First-principles data

- fluorite-type CoSi2 (space group Fm-3m), elements: metals: r2SCAN formation energy of the most stable exchange antisite pair 2.63 eV
- orthorhombic AgSbO<sub>3</sub> (space group Cmce), (001) face: r2SCAN VBM depth below vacuum 5.78 eV
- orthorhombic CaLiNaI<sub>4</sub> (space group Pnma): an estimate of Ce³⁺'s light (PBEsol ΔSCF and a learned potential's force constants, scaled to measurement) estimated Ce³⁺ 5d→4f emission energy 3.26 eV
- Sc5NSe5 (space group C2/m), (101) surface: r2SCAN (remark: on (101), N next to Sc, H to N and Sc) r2SCAN activation energy for dissociation of adsorbed NH<sub>3</sub> 0.92 eV, transition-state energy E<sub>TS</sub> for dissociative adsorption of NH<sub>3</sub> (r²SCAN) -0.24 eV
- trigonal Ge<sub>2</sub>NbF<sub>9</sub> (space group P-3c1): r²SCAN+rVV10 atomic volume 15.2 Å^3/atom
- MnP-type PdSi: r2SCAN formation energy -0.51 eV/atom [observed: formation enthalpy -54 kJ/mol]
- Ba16GdSc14AlO40 (space group Pm): r2SCAN (remark: the magnetic order is undecided) magnetization M 0.10 μB/atom
- Ta3Ru8Sn5 (space group Cmmm): r2SCAN atomic volume 16.1 Å^3/atom
- orthorhombic Mg<sub>2</sub>SiSe<sub>4</sub> (space group Pnma): r²SCAN+rVV10 mass density 4.03 g/cm3, decomposition energy (negative if stable) -26 meV atom⁻¹, atomisation energy per atom 3.83 eV/atom
- cubic In<sub>26</sub>WLiP<sub>26</sub> (space group F-43m), (110) face: r²SCAN+rVV10 (remark: may be polar) γ<sub>surf</sub> 0.77 J/m²
- cubic HgNa (space group Pm-3m): r2SCAN formation energy -0.25 eV/atom [observed: HgNa (Cmcm): formation enthalpy -42.6 kJ/mol (298 K)]
- orthorhombic CaRb<sub>2</sub>O<sub>2</sub> (space group Pbcn): r2SCAN magnetization M 0.00 μB/atom